Simulation summary

* hexagonal ZrMgSe₂ (#194): SevenNet-l3i5+D3(BJ) (machine-learned potential) elastic modulus C44 45.54 GPa, ν_H 0.296, longitudinal wave velocity of the polycrystalline aggregate 5.134 km/s, speed of sound (shear waves, polycrystal) 2.765 km/s, Debye temperature from elastic constants 337.9 K
* Sr2Zr3O8 (C2/m), (110) surface, 16.9 Å film: HSE06 hybrid DFT specific surface energy 1.00 J/m²
* monoclinic GaKSe₂(001) surface (#15), 5.4-Å-thick slab: r²SCAN+rVV10 specific surface energy 0.41 J/m²
* Ni2Si (I4/mmm): HSEsol average volume per atom 11.7 A^3/atom; vs observed: Ni2Si (P63/mmc): volume = 10.51 Å³/atom (diffraction)
* tetragonal AlPdZr₂ (#123), tantalum on the zirconium site, on 1 of 16 sublattice sites: DFT (PBEsol) density of states within about 0.4 eV of the Fermi energy 0.713 states/eV per atom
* orthorhombic TiBa₂S₃Se (#71): HISS calculated lowest direct band-gap energy E_dir 1.006 eV
* D019 Ir₃Mo, lutetium on the molybdenum site, on 1 of 6 sublattice sites: DFT-LDA (remark: doubtful: it includes the strain energy of another functional's geometry) energy of substitution -0.96 eV
* Mg3Y2Cu (P63/mmc), (10-10) surface, 10.2 Å film: r2SCAN meta-GGA average nearest-neighbor distance 2.960 Å, slab thickness between the outermost nuclei 8.620 Å, shortest interatomic contact 2.729 Å
* hexagonal ScTe (scandium monotelluride) (#194), sodium on the scandium site, on 1 of 16 sublattice sites: DFT (PBEsol) energy of substitution 0.31 eV
* tetragonal Sn₅In₄ (#139), lead on the tin site (next to 8 In and 4 Sn), on 1 of 15 sublattice sites: HSE06 hybrid DFT (remark: doubtful) density of states within about 0.4 eV of the Fermi energy 0.412 states/eV per atom
* monoclinic In₃SbS₆(010) surface (#11), 7.7-Å-thick slab: DFT (PBEsol) specific surface energy 0.38 J/m²
* monoclinic SnPd₂BaSb(010) surface (#11), 7.0-Å-thick slab: HSE06 hybrid DFT workfunction 3.56 eV